C9H6S2 (P-1): theory against experiment

Volume: calculated: r2SCAN+rVV10 11.16 Å³/atom | measured: 11.48 Å³/atom (90 K, diffraction)